According to HSE06, a neutral vacant potassium site (VK) (next to 2 Cl and 4 I) in ordered KI0.75Cl0.25 (Pm-3m) (32 atoms per supercell) has a calculated width of the largest electronic gap close to EF of 4.889 eV, a calculated E_gap (HOMO-LUMO) of 0.123 eV, a M_tot per cell of 1 μB and a highest spin moment of any atom of 0.106 μB.

At the HSE06@PBE level, a neutral vacant oxygen site (VO) in rutile GeO2 (P42/mnm) (24 atoms per supercell) shows a calculated width of the largest electronic gap close to EF of 2.380 eV and a calculated E_gap (HOMO-LUMO) of 2.380 eV. Experimentally, undoped GeO2 (rutile, P42/mnm) has an optical gap of 5.35 eV (direct-allowed transition).

According to PBE, a neutral vacant silicon site (VSi) (site 1 of 2) in ordered Ge0.5Si2.5N4 (I-4) (28 atoms per supercell) has a calculated width of the largest electronic gap close to EF of 2.707 eV and a calculated E_gap (HOMO-LUMO) of 0.000 eV.

According to HSE06, an arsenic atom occupying a selenium lattice site (AsSe) in BeCd3S3Se (R3m) (1 out of 4) has a calculated width of the largest electronic gap close to EF of 1.453 eV, a calculated E_gap (HOMO-LUMO) of 0.122 eV, a M_tot per cell of 1 μB and a highest spin moment of any atom of 0.280 μB.

At the HSE06 level, a bromine atom occupying a selenium lattice site (BrSe) (site 4 of 4) in ordered W0.75Mo0.25Se2 (Pmm2) (x_Br = 6.25%) shows a calculated width of the largest electronic gap close to EF of 0.466 eV, a calculated E_gap (HOMO-LUMO) of 0.000 eV, a M_tot per cell of 1 μB and a highest spin moment of any atom of 0.676 μB.

At the MS2 level, Ga2PAs (R3m) shows a calculated width of the largest electronic gap close to EF of 1.516 eV and a calculated E_gap (HOMO-LUMO) of 1.516 eV. Experimentally, Ga2PAs (alloy, F-43m) has a band gap of 2.0 eV (300 K).

According to PBE, a niobium atom occupying a zirconium lattice site (NbZr) in ordered Hf0.5Zr0.5Si0.5Ge0.5O4 (I-4) (1 out of 4) has a calculated width of the largest electronic gap close to EF of 2.632 eV and a calculated E_gap (HOMO-LUMO) of 1.109 eV.

According to PBE, orthorhombic KCNS has a calculated width of the largest electronic gap close to EF of 4.106 eV and a calculated E_gap (HOMO-LUMO) of 4.106 eV.

At the r2SCAN level, SnCs2BrI5 (I4mm) shows a calculated width of the largest electronic gap close to EF of 2.348 eV and a calculated E_gap (HOMO-LUMO) of 0.560 eV. When SnCs2BrI5 (alloy, Fm-3m) is measured, the band gap is 1.38 eV (film, optical absorption edge).

According to HSE06@PBE, Ga7P6As (Cm) has a calculated width of the largest electronic gap close to EF of 2.118 eV and a calculated E_gap (HOMO-LUMO) of 2.118 eV.

At the r2SCAN level, a neutral Mo-on-W antisite in WMoS3Te (P3m1) (24-atom cell) shows a calculated width of the largest electronic gap close to EF of 0.305 eV and a calculated E_gap (HOMO-LUMO) of 0.305 eV.

At the r2SCAN+D3(BJ) level, a neutral vacant sulfur site (VS) in ordered InSe0.5S0.5 (P-3m1) (32 atoms per supercell) shows a calculated width of the largest electronic gap close to EF of 0.668 eV and a calculated E_gap (HOMO-LUMO) of 0.668 eV.

At the HSE06 level, LuScTa2O8 (lutetium scandium tantalum oxide) (P2) shows a calculated width of the largest electronic gap close to EF of 5.820 eV and a calculated E_gap (HOMO-LUMO) of 5.820 eV.

According to PBE0, an indium atom occupying a lead lattice site (InPb) (site 3 of 4) in Pb2ZnO3 (lead zinc oxide) (P4mm) (x_In = 25%) (remark: doubtful) has a calculated width of the largest electronic gap close to EF of 1.043 eV.

At the GFN1-xTB (tight binding) level, an antimony atom occupying a tin lattice site (SbSn) in SnC7 (tin carbide) (P-43m) (1 out of 4) shows a calculated width of the largest electronic gap close to EF of 2.934 eV and a calculated E_gap (HOMO-LUMO) of 0.000 eV.

According to HSE06@PBE, ordered W0.5Mo0.5O3 (P4cc) has a calculated width of the largest electronic gap close to EF of 2.499 eV and a calculated E_gap (HOMO-LUMO) of 2.499 eV.

At the PBE level, ordered Sc0.75Al0.25N (Pm-3m) shows a calculated width of the largest electronic gap close to EF of 0.441 eV and a calculated E_gap (HOMO-LUMO) of 0.441 eV.

According to HSE06, As substituting for Se (3-fold site) in rhombohedral Bi2Se3 (R-3m) (4.76% As) has a calculated width of the largest electronic gap close to EF of 0.392 eV and a calculated E_gap (HOMO-LUMO) of 0.000 eV. Experimentally, undoped Bi2Se3 (tetradymite type, R-3m) has a band gap of 0.28 eV.

At the HSE06 level, ordered In0.2Ga0.2Al0.6N (R3m) shows a calculated width of the largest electronic gap close to EF of 2.339 eV and a calculated E_gap (HOMO-LUMO) of 2.339 eV.

At the B3LYP level, Sn2Pb3S4Se (Cm) (remark: doubtful: the step to a band edge, which was taken from another method's bands, may not hold here) shows a calculated width of the largest electronic gap close to EF of 1.084 eV and a calculated E_gap (HOMO-LUMO) of 1.084 eV.

At the PBE level, MgSr2BaGe2O8 (P-3m1) shows a calculated width of the largest electronic gap close to EF of 3.753 eV and a calculated E_gap (HOMO-LUMO) of 3.753 eV.

At the PBE level, a magnesium atom occupying a copper lattice site (MgCu) in cuprite (Cu2O) (x_Mg = 12.5%) shows a calculated width of the largest electronic gap close to EF of 0.478 eV and a calculated E_gap (HOMO-LUMO) of 0.000 eV. As measured, undoped Cu2O (Pn-3m) has a band gap of 2.1 eV (298 K).

According to rSCAN, Ga2Al2SnO8 (C2/m) has a calculated width of the largest electronic gap close to EF of 3.089 eV and a calculated E_gap (HOMO-LUMO) of 3.089 eV.

At the PBE level, a neutral vacant indium site (VIn) (site 2 of 2) in ordered Sc0.4In0.4Ga0.2N (R3m) (30 atoms per supercell) (remark: doubtful: the moment doesn't fit the electron count, so bands are partly filled on this k-mesh) shows a calculated width of the largest electronic gap close to EF of 1.270 eV and a calculated E_gap (HOMO-LUMO) of 0.000 eV.